Calculated properties

* HfSSe [P3m1, no. 156]: GW (G₀W₀@LDA) calculated lowest direct bandgap 2.258 eV
* M-YTaO4 [C2/c, no. 15]: PW91 calculated lowest direct bandgap 4.144 eV; vs experimental value: band gap 5.0 eV (transmittance)
* Na6PBi [P-6m2, no. 187]: r²SCAN calculated lowest direct bandgap 0.293 eV
* Ruddlesden-Popper Sr2ZrO4 [I4/mmm, no. 139], -4.5% biaxial strain in the (001) plane: HSE06@PBE calculated lowest direct bandgap 5.749 eV
* WGeO4 [F-43m, no. 216], at 1.5 GPa: r²SCAN calculated lowest direct bandgap 3.203 eV
* ordered In1.5Al0.5O3 [R3, no. 146]: HSE06 calculated lowest direct bandgap 3.193 eV
* LuBi2O4Cl [P4/mmm, no. 123]: HSE06@PBE calculated lowest direct bandgap 2.867 eV
* ordered KTa0.5Nb0.5O3 [P4/mmm, no. 123], +3.6% shear strain between [001] and [100]: PBEsol0 calculated lowest direct bandgap 3.981 eV
* SnPtS4 (tin platinum sulfide) [P3m1, no. 156]: LDA calculated lowest direct bandgap 1.443 eV
* layered LiCoO2, +4.5% uniaxial strain along [0001]: GW (G₀W₀@PBEsol) calculated lowest direct bandgap 1.876 eV
* MgScSe2I [I-4m2, no. 119]: GGA-PBEsol calculated lowest direct bandgap 1.765 eV
* Hf2TiS3Se3 [P3m1, no. 156]: optB88-vdW calculated lowest direct bandgap 0.263 eV
* PbZrO3 [Amm2], -1% uniaxial strain along [010]: r²SCAN calculated lowest direct bandgap 3.346 eV
* ordered Ge0.25Si0.75O2 [C2/m, no. 12], +1% biaxial strain in the (100) plane, other dimensions held: SCAN calculated lowest direct bandgap 4.287 eV
* In2GaBi3S9 (indium gallium bismuth sulfide), 2D slab: LDA (VWN) calculated lowest direct bandgap 1.582 eV
* Ga2AlP3 (gallium aluminum phosphide) [I-4m2, no. 119]: GW (G₀W₀@PBEsol) calculated lowest direct bandgap 2.449 eV